* Al2InPAs2 (I-4m2), -3% strain along the [110] axis, no transverse cell relaxation: mBJ computed band-gap energy 1.83 eV
* SnNi2In (P4/mmm), lattice fixed to that of PdNi2Sn: GGA-PBEsol computed band-gap energy 0.00 eV
* infinite-layer CuCaO2, [100] axis strained uniaxially by +2%: HSE (remark: without LO-TO splitting) ω_max(Γ) 629 cm-1; vs measured: CuCaO2 (infinite-layer, P4/mmm): highest zone-centre phonon = 573 cm⁻¹ (film, 300 K, infrared reflectivity)
* Ga2MgSe3Te (P1), [010] axis strained uniaxially by +1.5%: SCAN+rVV10 volume 27.0 Å³ per atom
* BaNiRhP2 (I-4m2): r²SCAN electronic density of states near the Fermi level (within about 0.2 eV) 0.774 states/eV per atom
* PbSr3Te4 (P4/mmm): r²SCAN reciprocal of the direction-averaged inverse hole effective mass 0.239 m_e
* NaRb2TlCl6 (R-3): DD-PBE0 computed band-gap energy 4.83 eV
* LaMgPtGe2 (I-4m2), on the lattice of SrMgPtGe2: r²SCAN room-temperature resistivity 23.5 micro-ohm cm
* PbGe (P3m1): LDA electronic density of states near the Fermi level (within about 0.2 eV) 0.195 states/eV per atom
* SrAgBi (I41md), at 4 GPa: WC electronic density of states near the Fermi level (within about 0.2 eV) 0.363 states/eV per atom
* BiSbSSe2 (P3m1), lattice fixed to that of InSbSSe2: GW (G0W0 from r²SCAN) computed direct gap E_g,dir 0.312 eV
* Ga6AlP5As2 (R3m), on the lattice of In6AlP5As2: r²SCAN mean nearest-neighbour distance 2.532 Å, average nearest-neighbor distance at the 4-coordinate Ga site 2.556 Å
* Zn4AuPd3 (P4/mmm): LDA electronic density of states near the Fermi level (within about 0.2 eV) 0.238 states/eV per atom
* SnGe12Si3 (P3m1), under biaxial strain of +3% in the (0001) plane: r²SCAN volume 24.1 Å³ per atom
* YNa2SbTe4 (P2/m): GGA-PBEsol (remark: doubtful) mean high-frequency relative permittivity 11.01, zero-frequency electronic refractive index (directional average) 3.318
* LaCuAl (Imm2): GGA-PBEsol room-temperature resistivity 62.4 micro-ohm cm
* In2TaTi3C2 (P3m1): BLYP volume 16.0 Å³ per atom
* Hg3Cd2Se5 (R3m): PET-MAD-S 1.6+D3(BJ) (machine-learned potential) ΔE_f -0.44 eV/atom
* InTi2N (R3m): r²SCAN mass density 6.513 g/cm³, mean nearest-neighbour distance 2.313 Å, length of lattice vector a 3.059 Å, c-axis length 21.20 Å, average nearest-neighbor distance at the 3-coordinate Ti site 2.094 Å; vs measured: InTi2N (P63/mmc): density = 6.54 g/cm³ (theoretical density from lattice parameters)
* HgPdTi4 (P4/mmm): GGA-PBEsol volume 16.6 Å³ per atom
* Al3Cu2Rh (P-3m1): mBEEF ΔE_f -0.66 eV/atom
* ScAl2N3 (I-4m2): GGA-PBEsol lowest zone-center optical phonon frequency (negative if imaginary) 208.8 cm-1, mean high-frequency relative permittivity 5.564, zero-frequency electronic refractive index (directional average) 2.359, extraordinary minus ordinary refractive index 0.034
* Sn2Pb3MgSe6 (P3m1), sheared by +5.4% between the [11-20] and [1-100] axes: GGA-PBEsol energy relative to the unstrained structure 6.947 meV/atom, τ 1.560 GPa
* TiTaW6 (Amm2): GGA-PBEsol electronic density of states near the Fermi level (within about 0.2 eV) 0.571 states/eV per atom